DFT results

Al2O3 (R-3), Ce substituting for Al (site 2 of 3), 1 in 16 by GGA-PBE => lattice constant a 4.890 Å, lattice constant c 14.50 Å, mean distance from the doped site to its 6 nearest neighbours 2.273 Å, change in volume per atom 8.701 %
gallium (Ga) (#64), (100) biaxial strain, ε∥ = +2.4% by GGA-PBE (remark: doubtful) => lattice constant a 4.506 Å; vs experiment: Ga (A11, Cmce): a = 4.52 Å (293 K, on the paper's own axes)
SnGe₂N₄ (#74) by GGA-PBEsol => lattice constant a 6.010 Å, lattice constant b 6.050 Å, lattice constant c 8.504 Å, density 6.873 g/cm³, mean distance to the nearest neighbour 1.961 Å, mean distance from Sn to its 6 nearest neighbours 2.131 Å
zinc-blende CdSe (F-43m), Cu substituting for Cd, 1 in 16 by GGA-PBEsol => lattice constant a 6.047 Å, mean distance from the doped site to its 4 nearest neighbours 2.400 Å, change in volume per atom -2.326 %
wurtzite cadmium(II) sulfide (#186), substitutional Se on the S site, on 1 of 18 sublattice sites by GGA-PBEsol => lattice constant a 4.140 Å, lattice constant c 6.737 Å, mean distance from the doped site to its 4 nearest neighbours 2.617 Å, change in volume per atom 0.748 %
Si₃GeO₈ (#5) by GGA-PBE => lattice constant a 7.206 Å, lattice constant b 7.203 Å, lattice constant c 7.106 Å
InAlAsBi (#6) by r²SCAN => lattice constant a 6.239 Å, lattice constant b 4.382 Å, lattice constant c 8.796 Å
nickel germanate (Ni₂GeO₄) (#141) by r²SCAN => lattice constant a 5.817 Å, lattice constant c 8.226 Å
Cu3Al (P4/mmm) by GGA-PBEsol => lattice constant a 3.629 Å, lattice constant c 3.649 Å
Cu3Co3S4Se2 (P3m1), Zn substituting for Co (site 2 of 3), 1 in 9 by GGA-PBE => lattice constant a 3.710 Å, lattice constant c 17.37 Å, mean distance from the doped site to its 3 nearest neighbours 2.383 Å, change in volume per atom 2.152 %
TaMoPt₄Si₆ (#6) by GGA-PBE => lattice constant a 5.534 Å, lattice constant b 3.551 Å, lattice constant c 9.297 Å
rhombohedral chromium trichloride by rVV10 => lattice constant a 5.983 Å, lattice constant c 17.17 Å; vs experiment: a = 5.942, c = 17.333 Å (BiI3 type, 225 K)
LiAgO (#111), substitutional Pb on the Li site, on 1 of 8 sublattice sites by GGA-PBE => lattice constant a 4.628 Å, lattice constant c 8.772 Å, mean distance from the doped site to its 2 nearest neighbours 2.307 Å, change in volume per atom 4.342 %
ScInO₃ (#155) by GGA-PBEsol => lattice constant a 5.399 Å, lattice constant c 14.45 Å, density 5.674 g/cm³, mean distance to the nearest neighbour 2.093 Å, mean distance from In to its 6 nearest neighbours 2.194 Å
tetragonal indium monotelluride, substitutional Br on the Te site, Br doping level: 6.25% by GGA-PBE => lattice constant a 8.626 Å, lattice constant c 7.275 Å, mean distance from the doped site to its 2 nearest neighbours 2.829 Å, change in volume per atom 0.524 %
Ni₃Al₄ (#12) by GGA-PBE => lattice constant a 11.41 Å, lattice constant b 3.884 Å, lattice constant c 4.798 Å, density 4.657 g/cm³, mean distance to the nearest neighbour 2.417 Å, β of the conventional cell 107.7 °
chalcopyrite ZGP (#122) by DFT-LDA => lattice constant a 5.389 Å, lattice constant c 10.62 Å; vs experiment: a = 5.463, c = 10.74 Å (chalcopyrite, 298 K)
SbVTe4 (Pmn21) by GGA-PBEsol => lattice constant a 3.577 Å, lattice constant b 6.297 Å, lattice constant c 14.19 Å, density 7.097 g/cm³, mean distance to the nearest neighbour 2.760 Å, shortest distance between two atoms 2.706 Å
Ge₂S₃Se, substitutional Cl on the S site (site 2 of 3) in a sheet, on 1 of 18 sublattice sites by GGA-PBE => lattice constant a 3.512 Å, lattice constant b 6.040 Å, height between the outermost atoms 3.110 Å, mean distance from the doped site to its 3 nearest neighbours 2.708 Å, change in area per atom 0.682 %
vanadium diselenide (VSe₂) (#164) by PBE+D3(BJ) (remark: not the ground state) => lattice constant a 3.300 Å, lattice constant c 5.979 Å, density 6.151 g/cm³, mean distance to the nearest neighbour 2.473 Å, mean spacing of the layers 5.979 Å; vs experiment: a = 3.355, c = 6.108 Å (1T trigonal, powder x-ray diffraction)
Ni3Sn-type ZrNi₃, substitutional Pt on the Ni site, on 1 of 18 sublattice sites by r²SCAN => lattice constant a 5.297 Å, lattice constant c 4.300 Å, mean distance from the doped site to its 12 nearest neighbours 2.672 Å, change in volume per atom 1.783 %
SnGeO₂ (#129), substitutional N on the O site (next to 4 Ge), on 1 of 16 sublattice sites by rVV10 => lattice constant a 3.756 Å, lattice constant c 9.446 Å, mean distance from the doped site to its 4 nearest neighbours 2.053 Å, change in volume per atom -0.989 %
Al2GaN3 (P3m1), Mg substituting for Al (site 1 of 4), 1 in 16 by r²SCAN => lattice constant a 3.138 Å, lattice constant c 15.24 Å, mean distance from the doped site to its 4 nearest neighbours 2.026 Å, change in volume per atom 0.892 %
Mo₃VS₂Te₆ (#25), substitutional Bi on the Te site (next to 2 Mo and 1 V), Bi doping level: 16.7% by rev-vdW-DF2 => lattice constant a 3.383 Å, lattice constant b 14.20 Å, lattice constant c 5.911 Å, mean distance from the doped site to its 3 nearest neighbours 2.904 Å, change in volume per atom 0.679 %
rhombohedral lanthanum aluminum oxide, substitutional Si on the Al site, on 1 of 8 sublattice sites by GGA-PBEsol => lattice constant a 5.323 Å, lattice constant c 13.04 Å, mean distance from the doped site to its 6 nearest neighbours 1.804 Å, change in volume per atom -1.130 %
LiSbSe₂, substitutional S on the Se site (6-fold site) in a sheet, on 1 of 16 sublattice sites by GGA-PBEsol => lattice constant a 3.959 Å, height between the outermost atoms 8.700 Å, mean distance from the doped site to its 6 nearest neighbours 2.696 Å, change in area per atom -0.189 %
PbSiCl₆ (#5) by PBE+D3(BJ) => lattice constant a 6.770 Å, lattice constant b 11.73 Å, lattice constant c 5.924 Å, density 3.164 g/cm³, mean distance to the nearest neighbour 2.321 Å, mean distance from Si to its 6 nearest neighbours 2.241 Å
WMoS₄ (#160), substitutional As on the S site (site 3 of 4), biaxial ε∥ = +1% on (0001), doping level 1/16 by PBE+D3(BJ) => lattice constant a 3.185 Å, lattice constant c 35.30 Å, mean distance from the doped site to its 3 nearest neighbours 2.536 Å, change in volume per atom -1.624 %
TaSnS₃Se (#6) by r²SCAN+D3(BJ) => lattice constant a 5.893 Å, lattice constant b 3.595 Å, lattice constant c 6.523 Å
Cd2ZnSe3 (P3m1), Mg substituting for Zn (site 2 of 2), 1 in 6 by GGA-PBEsol => lattice constant a 4.194 Å, lattice constant c 20.71 Å, mean distance from the doped site to its 4 nearest neighbours 2.607 Å, change in volume per atom 0.862 %
Pt₂GeSi (#26) by GGA-PBEsol => lattice constant a 3.665 Å, lattice constant b 6.011 Å, lattice constant c 5.650 Å
Ti₂CN (#166), substitutional Mo on the Ti site, Mo doping level: 25% by GGA-PBEsol => lattice constant a 3.005 Å, lattice constant c 14.89 Å, mean distance from the doped site to its 6 nearest neighbours 2.161 Å, change in volume per atom 1.043 %